Ni3Pt2Fe3 (space group P4mm, tetragonal) by DFT-PBE => mean atomic volume 13 A^3/atom
CsCl-type RbI (space group Pm-3m), -1% biaxial strain in the (001) plane by DFT-PBEsol => density 4.348 g/cm^3, average nearest-neighbour interatomic distance 3.749 Å, shortest center-to-vertex distance in the Rb coordination polyhedron 3.749 Å, d_max from Rb to its first coordination shell 3.749 Å, strain perpendicular to the (001) plane 0.394 %; vs measured: unstrained RbI (NaCl type, Fm-3m): density = 3.55 g/cm³
TiSnSr2O6 (space group Amm2, orthorhombic) by MACE-MPA-0 (machine-learned potential) => mean atomic volume 13 A^3/atom
MnZnO2 (space group P3m1), +1.6% uniaxial strain along [1-100] by DFT-PBEsol (remark: not the ground state) => density of states within about 0.2 eV of the Fermi energy 0.104 states/eV per atom, degree of spin polarisation around EF 77.72 %, maximum local spin moment 4.357 Bohr magnetons, strain energy 0.875 meV/atom, tension-positive uniaxial stress 1.350 GPa
SnHf3O8 (space group I-42m, tetragonal) by DFT (r2SCAN) (remark: doubtful: it includes the strain energy of another functional's geometry) => formation energy per atom -3.4 eV atom⁻¹
PbGeC2 (space group P-4m2, tetragonal) by DFT-PBEsol => frequency of the lowest Γ-point optical mode (negative values denote imaginary frequencies) 133.9 cm^-1
CrZrN2 (space group P-3m1, trigonal) by DFT-PBE (remark: not the ground state) => mean atomic volume 11 A^3/atom
Sn3Zn2O8 (space group P63mc, hexagonal), (0001) in-plane biaxial strain of -1% by rigid-ion Morse (force field) => mean atomic volume 12 A^3/atom
ZrGe (space group Cmcm, orthorhombic) by DFT-PBE => density 7.197 g/cm^3, average nearest-neighbour interatomic distance 2.695 Å, lattice parameter a 3.825 Å, lattice parameter b 10.17 Å, c lattice constant 3.888 Å, mean distance d_avg of the 7 nearest atoms from the Zr site 2.845 Å
CuSn3O4 (space group P4mm), +0.8% biaxial strain in the (001) plane by r2SCAN+D3(BJ) => strain perpendicular to the (001) plane -0.774 %
ordered Mg0.25Cd0.25Zn0.5O (space group P3m1, trigonal) by HSE06@PBE => theoretical energy gap 2.0 eV
MgAs2O6 (space group P42/mnm, tetragonal) by DFT-PBEsol (remark: without LO-TO splitting) => maximum zone-center phonon frequency (no LO-TO splitting) 820 cm^-1
PbTaCSn (space group R3m) by MS2 (remark: doubtful: it includes the strain energy of another functional's geometry) => formation energy per atom 0.4 eV atom⁻¹
SnTaPb2O6 (space group P4/mmm, tetragonal) by MACE-MPA-0 (machine-learned potential) (remark: without LO-TO splitting) => maximum zone-center phonon frequency (no LO-TO splitting) 546 cm^-1
YNi2Si2 (space group I4/mmm), +2.25% biaxial strain in the (001) plane by DFT-PBEsol => lattice parameter a 4.013 Å, c lattice constant 9.262 Å, density 5.843 g/cm^3, average nearest-neighbour interatomic distance 2.448 Å, shortest center-to-vertex distance in the Si coordination polyhedron 2.294 Å, d_max from Si to its first coordination shell 2.408 Å; vs measured: unstrained YNi2Si2 (I4/mmm): a = 3.963, c = 9.544 Å (powder X-ray diffraction)
Al2Cu2Ag (space group R3m, rhombohedral) by PET-OMat-S (machine-learned potential) => formation energy per atom -0.1 eV atom⁻¹